Q: What does r2SCAN+rVV10 give for SbS$_2$ (C2/m)?
A: The theoretical least direct gap is 1.64 eV.

Task: estimate the hybrid DFT (HSE06) result for In$_4$Sb$_2$S$_9$ (P-3c1).
Answer: theoretical least direct gap 1.53 eV and theoretical band gap with spin-orbit coupling 1.44 eV

Q: What does hybrid DFT (HSE06) give for CdHgMg$_2$S$_4$ (I-42m)?
A: The theoretical least direct gap is 2.58 eV.

Task: estimate the hybrid DFT (HSE06) result for lithium aluminum diselenide (LiAlSe2) (Pna2_1).
Answer: theoretical least direct gap 4.17 eV
Experiment gives it a band gap of 3.6 eV (powder, optical band gap).

Task: estimate the DFT (r2SCAN) result for MoYCaNaO$_6$ (P2$_1$) (without spin polarization).
Answer: theoretical least direct gap 3.10 eV

Q: What does hybrid DFT (HSE06) give for β-vanadium pentoxide?
A: The theoretical least direct gap is 3.22 eV.
As measured, V2O5 (Pmmn) has a smallest direct gap of 2.3 eV (powder, diffuse reflectance).

Task: estimate the hybrid DFT (HSE06) result for KTlCl4 (I41/a).
Answer: theoretical least direct gap 3.65 eV

Q: What does hybrid DFT (HSE06) give for Ca3MoO6 (R-3)?
A: The theoretical least direct gap is 4.02 eV.

Task: estimate the r2SCAN+rVV10 result for In$_2$GeS (I-42d).
Answer: theoretical least direct gap 0.40 eV

Q: What does hybrid DFT (HSE06) give for K$_3$SbS$_4$ (potassium thioantimonate) (I-43m)?
A: The theoretical least direct gap is 3.45 eV and the theoretical band gap with spin-orbit coupling is 3.36 eV.

Q: What does hybrid DFT (HSE06) give for TiLi$_2$TeO$_6$ (Pnn2)?
A: The theoretical least direct gap is 4.33 eV, the theoretical band gap with spin-orbit coupling is 4.34 eV, the density is 4.55 g/cm³ and the energy above competing phases is -8 meV/atom.
In experiments on it, the band gap is 3.67 eV.

Task: estimate the hybrid DFT (HSE06) result for Hf$_3$O$_3$N$_2$ (Cmcm).
Answer: theoretical least direct gap 4.74 eV